We ran hybrid DFT (HSE06) on V2Ta2Mg2O9 (P-3c1) and found that its formation energy per atom is -2.83 eV per atom. When BeSi4O9 (Ccc2) is calculated with PBE0, the atomic volume is 12.7 Å3/atom. When TaNaN2 (R-3m) is calculated with DFT (r2SCAN), the incompressibility is 148 GPa. Experiment gives LiFeO2 (alloy, Fm-3m) a formation enthalpy of -750.7 kJ/mol, or -1.945 eV/atom (solution calorimetry). When O3-lithium iron(III) oxide is calculated with r2SCAN+U, the formation energy per atom is -1.92 eV per atom. We ran DFT (r2SCAN) on NiLa3GeS7 (P1) and found that its density is 4.67 g/cm^3, its energy relative to competing phases is 15 meV per atom and its E_coh is 5.18 eV per atom. When BiMg2KTe (Pnma) is calculated with HSE06+D3, the formation energy per atom is -0.76 eV per atom. We ran hybrid DFT (HSE06) on Sr4SiSe2 (I-42d) and found that its calculated min. direct gap is 1.43 eV and its calculated fundamental gap including spin–orbit effects is 1.42 eV. When interstitial H (H_i) in Hf3NiS6 (R3) is calculated with the study of a defect (r2SCAN, against HSE06's band edges), the ΔHf of the defect at EF = E_VBM + Eg/2 in its most favorable growth limit is 1.40 eV. When SnPdSc (F-43m) is calculated with PBEsol, with faces that a learned potential relaxed and DFT didn't, the nanoparticle formation energy ΔEf at a size of 5 nm, using slab models relaxed only with a machine-learned interatomic potential is -0.607 eV per atom. When RbSr2NCl2 (P-3m1) is calculated with r2SCAN+rVV10, the incompressibility is 42 GPa. We ran r2SCAN+rVV10 on NaW4Si9P15 (P-3m1) and found that its mean surface energy of the equilibrium morphology is 0.56 J m-2, its Wulff area fraction of the main facet family is 73 %, its ECS flatness is 5.26, its particle elongation (Gibbs–Wulff construction) is 1, its sphericity of the equilibrium crystal shape is 0.60 and its formation energy of a 5 nm nanoparticle is -0.150 eV per atom. We ran DFT (r2SCAN) on TiAlBiPbO6 (R3m) and found that its G-modulus is 63 GPa and its Young's modulus is 163 GPa. We ran r2SCAN+rVV10 on TiZrBa2S6 (P2_1/c) and found that its formation energy per atom is -2.05 eV per atom. We ran learned potential, on a structure that it relaxed and DFT didn't on the (011) surface plane of Ga4Ni2Co3Ge2 (Immm) (slab: large) and found that its MLIP adsorption energy of COOH at the MLIP-relaxed geometry, without DFT relaxation is -0.56 eV, its MLIP adsorption energy of HCOO at the MLIP-relaxed geometry, without DFT relaxation is -0.96 eV and its MLIP adsorption energy difference (COOH minus HCOO) on an MLIP-relaxed structure without DFT relaxation is 0.40 eV. We ran DFT (r2SCAN) on the (11-20) surface of BiAl3Te6 (P-31c) (remark: may be polar) and found that its surface energy σ is 0.26 J m-2. We ran r2SCAN+rVV10 on CrGa16Ni7S32 (C2/m) and found that its density is 3.96 g/cm^3, its energy relative to competing phases is 10 meV per atom and its E_coh is 4.06 eV per atom. We ran hybrid DFT (HSE06) on Ba2PtSe (R-3m) and found that its calculated min. direct gap is 2.14 eV and its calculated fundamental gap including spin–orbit effects is 1.91 eV. We ran hybrid DFT (HSE06) on Au2SiTe3 (Cmc21) and found that its formation energy per atom is -0.08 eV per atom. As measured, LiTaO3 (3m, R3c) has a density of 7.45 g/cm³ (single crystal). When LiTaO3 (Pnna) is calculated with DFT (r2SCAN), the density is 7.09 g/cm^3, the energy relative to competing phases is 35 meV per atom and the E_coh is 6.50 eV per atom. We ran DFT (r2SCAN) on LuCoC (P42/mmc) and found that its total magnetic moment per atom is 0.00 μB/atom. We ran DFT (r2SCAN) on PtBeBr6 (Cm) and found that its formation energy per atom is -0.57 eV per atom. We ran DFT (r2SCAN) on Ag3NaO4 (Pmmm) and found that its formation energy per atom is -0.46 eV per atom. We ran r2SCAN+U on Dy2Mn3Sb3O14 (C2/m) and found that its atomic volume is 12.1 Å3/atom. Experiment gives BeCO3 (phase not stated) a formation enthalpy of -245 kcal/mol (298.15 K). We ran r2SCAN+rVV10 on BeCO3 (P3121) and found that its formation energy per atom is -2.07 eV per atom. When Cu3Pt5Co15Ge (P-3m1) is calculated with DFT (r2SCAN), the formation energy per atom is -0.08 eV per atom. We ran DFT (r2SCAN) on Au3CuTa5 (I4mm) and found that its formation energy per atom is -0.09 eV per atom. We ran DFT (r2SCAN) on the (10-13) surface plane of NbHf5C6 (P3_112) and found that its surface energy σ is 3.02 J m-2. Experimentally, VMoO5 (P4/n) has an ordered moment of 0.41 μB (for V, 2 K, neutron powder diffraction). We ran r2SCANh on vanadyl molybdate (Pnma) (remark: the magnetic order is undecided) and found that its maximum local magnetic moment is 0.67 μ_B, its Js is 0.13 T and its min(E_non-FM) − EFM is 0.0 meV per magnetic atom. When LaIrC2 (P41) is calculated with hybrid DFT (HSE06), the calculated band gap is 0.00 eV. In experiments on NbS2 (2H, P63/mmc), the band gap is 0 eV (a metal, no gap). When 3R-NbS2 (R3m) (double counting: following, kelvin: 600) is calculated with r2SCAN+DMFT at 600 K, paramagnetic, the band gap of the paramagnetic state from DMFT is 0.0 eV, the mass renormalisation factor within DMFT is 1.18 and the largest screened local moment along one axis from paramagnetic DMFT is 0.25 μ_B. We ran DFT (r2SCAN) on Sc2CS (P63/mmc) and found that its G-modulus is 99 GPa and its Young's modulus is 238 GPa. We ran DFT (r2SCAN) on Ba4Y2Cu6O13 (Pmmm) and found that its total magnetic moment per atom is 0.00 μB/atom.